{"compound": "Hg5SnSe4Te2", "space_group": "Pmm2", "method": "BLYP", "remark": "doubtful: it includes the strain energy of another functional's geometry", "formation enthalpy [eV atom⁻¹]": -0.05}
{"compound": "CO2", "space_group": "Pnma, no. 62", "method": "MACE-MPA-0+D3(BJ) (machine-learned potential)", "remark": "doubtful: it relaxed to a cell whose proportions differ from the given one's by over 8%", "formation enthalpy [eV atom⁻¹]": -1.51}
{"compound": "Co8MoTa2W", "space_group": "P-4m2, no. 115", "method": "AM05", "remark": "doubtful: it includes the strain energy of another functional's geometry", "formation enthalpy [eV atom⁻¹]": -0.13}
{"compound": "AlGa3S4I4", "space_group": "Cm", "method": "PET-OMAD-S+D3(BJ) (machine-learned potential)", "remark": "doubtful: it relaxed to a cell whose proportions differ from the given one's by over 8%", "formation enthalpy [eV atom⁻¹]": -0.86}
{"compound": "Li4O5U", "space_group": "I4/m, no. 87", "method": "SevenNet-0+D3(BJ) (machine-learned potential)", "formation enthalpy [eV atom⁻¹]": -2.65, "lab value": "formation enthalpy = -2639.4 kJ/mol (298.15 K, solution calorimetry)"}
{"compound": "HfN2Zr", "space_group": "P3m1, no. 156", "method": "PET-OMat-S (machine-learned potential)", "formation enthalpy [eV atom⁻¹]": -1.82}
{"compound": "Ni3Ag", "space_group": "Pmm2", "method": "r²SCAN", "formation enthalpy [eV atom⁻¹]": 0.28}
{"compound": "La2NaSe3", "space_group": "P-3m1, no. 164", "method": "SCAN", "remark": "doubtful: it includes the strain energy of another functional's geometry", "formation enthalpy [eV atom⁻¹]": -2.06}
{"compound": "MgRh2Ta", "space_group": "Fm-3m, no. 225", "method": "HSE", "remark": "doubtful: it includes the strain energy of another functional's geometry", "formation enthalpy [eV atom⁻¹]": -0.74}
{"compound": "LiNa2S4Sb", "space_group": "I-4, no. 82", "method": "DFT-LDA", "formation enthalpy [eV atom⁻¹]": -0.86}
{"compound": "CsSe4TaTl2", "space_group": "I-42m, no. 121", "method": "r²SCAN", "formation enthalpy [eV atom⁻¹]": -0.94}
{"compound": "Fe2Sb3", "space_group": "R-3c, no. 167", "method": "MACE-MPA-0 (machine-learned potential)", "formation enthalpy [eV atom⁻¹]": 0.02}
{"compound": "MoSe2", "space_group": "C2/m, no. 12", "method": "DFT-LDA", "remark": "doubtful: it includes the strain energy of another functional's geometry", "formation enthalpy [eV atom⁻¹]": -0.59, "lab value": "MoSe2 (P63/mmc): formation enthalpy = -234.2 kJ/mol (powder, 298.15 K, fluorine-combustion calorimetry)"}
{"compound": "Cs3Se4Ta", "space_group": "I-42m, no. 121", "method": "HSE", "formation enthalpy [eV atom⁻¹]": -1.22}
{"compound": "O6Ta3Zr", "space_group": "R-3, no. 148", "method": "r²SCAN", "formation enthalpy [eV atom⁻¹]": -2.90}
{"compound": "Ba3CaSe2Te2", "space_group": "Ima2, no. 46", "method": "DFT-LDA", "remark": "doubtful: it includes the strain energy of another functional's geometry", "formation enthalpy [eV atom⁻¹]": -1.85}
{"compound": "NiPbTi", "space_group": "Cmcm, no. 63", "method": "GGA-PBEsol", "formation enthalpy [eV atom⁻¹]": -0.12}
{"compound": "LaHI2", "space_group": "R3m", "method": "MACE-MPA-0+D3(BJ) (machine-learned potential)", "formation enthalpy [eV atom⁻¹]": -1.61}
{"compound": "Ag4SeF2", "space_group": "I4/mmm", "method": "DFT-LDA", "formation enthalpy [eV atom⁻¹]": -0.41}
{"compound": "SSe5Sn2Ti", "space_group": "P3m1, no. 156", "method": "BEEF-vdW", "remark": "doubtful: it includes the strain energy of another functional's geometry", "formation enthalpy [eV atom⁻¹]": -0.57}
{"compound": "Al2PSb", "space_group": "P1", "method": "WC", "remark": "doubtful: it includes the strain energy of another functional's geometry", "formation enthalpy [eV atom⁻¹]": -0.32}
{"compound": "As2Sb2Se3Te3", "space_group": "P2/m", "method": "rVV10", "formation enthalpy [eV atom⁻¹]": -0.10}
{"compound": "Ag2CuSe", "space_group": "C2/m, no. 12", "method": "r²SCAN", "formation enthalpy [eV atom⁻¹]": -0.03}
{"compound": "CsAuS", "space_group": "Cmcm", "method": "HSE", "formation enthalpy [eV atom⁻¹]": -0.85}